Calculated properties

We ran SevenNet-0 (machine-learned potential) on MgCdTe2 (P3m1) and found that its volume is 35.4 Å³ per atom.
We ran PBE on rhombohedral CdMnTe₂ (R3m, no. 160) (-2.25% axial strain in the [112̄0] direction) (remark: not the ground state) and found that its volume is 33.8 Å³ per atom.
We ran PBE on PbMo5Ge6 (P3m1) and found that its volume is 20.5 Å³ per atom.
We ran PET-OMat-S (machine-learned potential) on monoclinic GeSi₂N₄ (Pm, no. 6) (under an applied pressure of 15 GPa) and found that its volume is 10.6 Å³ per atom.
When LaYGa2O6 (P4/mmm) (at 4 GPa) is calculated with PET-OMat-S (machine-learned potential), the volume is 11.4 Å³ per atom.
We ran PBEsol on rhombohedral BiFeO3 (R3c) (-1% uniaxial strain along [0001]) and found that its volume is 12.0 Å³ per atom. In the lab, unstrained BiFeO3 (R3c) shows a volume of 12.36 Å³/atom (296 K, diffraction).
When tetragonal LiAlH₄ (I4₁/a, no. 88) (+1% axial strain in the [001] direction) is calculated with LAK, the volume is 9.4 Å³ per atom. Experiment gives unstrained LiAlH4 (P21/c) a volume of 11.47 Å³/atom (diffraction).
When monoclinic HfTi₃Si₂Ge₂ (Pm, no. 6) (-2% axial strain in the [100] direction) is calculated with PBEsol, the volume is 15.6 Å³ per atom.
When monoclinic Ge₂Sb₂Te₅ (Cm, no. 8) ((001) biaxial strain, ε = -1%) is calculated with PBEsol, the volume is 29.4 Å³ per atom.
We ran PBEsol on tetragonal CoNiAl₂ (P4/mmm, no. 123) ((110) biaxial strain, ε = -3.6%) and found that its volume is 11.4 Å³ per atom.
We ran SCAN on L12 Pd3Fe (Pm-3m) and found that its volume is 14.2 Å³ per atom.
We ran MEAM (force field) on B2 CoFe (Pm-3m) and found that its volume is 11.7 Å³ per atom. In the lab, it shows a volume of 11.66 Å³/atom (diffraction).
We ran SevenNet-l3i5 (machine-learned potential) on hexagonal ordered ZnTe₀.₅Se₀.₅ (P6̄m2, no. 187) and found that its volume is 31.8 Å³ per atom.
We ran PBEsol on rhombohedral GaAl₆P₇ (R3m, no. 160) and found that its volume is 20.4 Å³ per atom.
We ran PBEsol on tetragonal AgCoAl (I4mm, no. 107) ((001) biaxial strain, ε = +3%) and found that its volume is 13.7 Å³ per atom.
We ran r2SCAN on tetragonal BiInO₂Te (I4mm, no. 107) and found that its volume is 19.2 Å³ per atom.